## MoNb2O6 (P4_2/mnm), uniaxially strained by -0.75% along [001]
r2SCAN meta-GGA results
lattice constant a: 4.934 Å
unit-cell parameter c: 8.518 Å
calculated density: 6.050 g/cm^3
average nearest-neighbor distance: 2.015 Å
shortest Mo–neighbor distance in the first coordination shell: 2.056 Å
maximum distance from Mo to its first-shell neighbors: 2.096 Å

## α-Ga4GeO8, -1% equibiaxial strain in (010)
DFT (PBEsol) results
lattice constant a: 12.12 Å
b: 3.035 Å
unit-cell parameter c: 9.315 Å
calculated density: 5.669 g/cm^3
average nearest-neighbor distance: 1.849 Å
shortest Ga–neighbor distance in the first coordination shell: 1.823 Å
experiment: Ga4GeO8 (C2/m): a = 12.169, b = 3.005, c = 9.414 Å (diffraction, on the paper's own axes)

## PtPd2Fe (Pmmm)
DFT (PBEsol) results
lattice constant a: 2.702 Å
b: 3.826 Å
unit-cell parameter c: 5.449 Å
calculated density: 13.67 g/cm^3
average nearest-neighbor distance: 2.664 Å

## ReWO6 (P4/mmm)
DFT (PBE) results
lattice constant a: 3.800 Å
unit-cell parameter c: 7.602 Å
calculated density: 7.052 g/cm^3
average nearest-neighbor distance: 1.889 Å
maximum distance from O to its first-shell neighbors: 1.929 Å

## MgHgSe2 (P3m1), at p = 1 GPa
DFT (PBE) results
lattice constant a: 4.317 Å
unit-cell parameter c: 6.988 Å
calculated density: 5.636 g/cm^3
average nearest-neighbor distance: 2.615 Å
average distance from the Mg site to its 4 nearest neighbors: 2.596 Å

## CdHgS2 (P3m1), -2% uniaxial strain along [0001]
DFT (PBEsol) results
lattice constant a: 4.177 Å
unit-cell parameter c: 6.615 Å
calculated density: 6.265 g/cm^3
average nearest-neighbor distance: 2.529 Å
shortest Hg–neighbor distance in the first coordination shell: 2.538 Å
maximum distance from Hg to its first-shell neighbors: 2.549 Å

## KBiHf2O6 (Amm2)
DFT (PBE) results
lattice constant a: 8.303 Å
b: 5.812 Å
unit-cell parameter c: 5.969 Å
calculated density: 8.083 g/cm^3
average nearest-neighbor distance: 2.146 Å
shortest Bi–neighbor distance in the first coordination shell: 2.182 Å

## MoWTe4 (C2/m), uniaxially strained by +1.6% along [001]
rev-vdW-DF2 results
lattice constant a: 28.75 Å
b: 3.525 Å
unit-cell parameter c: 6.223 Å
calculated density: 8.525 g/cm^3
average nearest-neighbor distance: 2.734 Å
shortest Mo–neighbor distance in the first coordination shell: 2.732 Å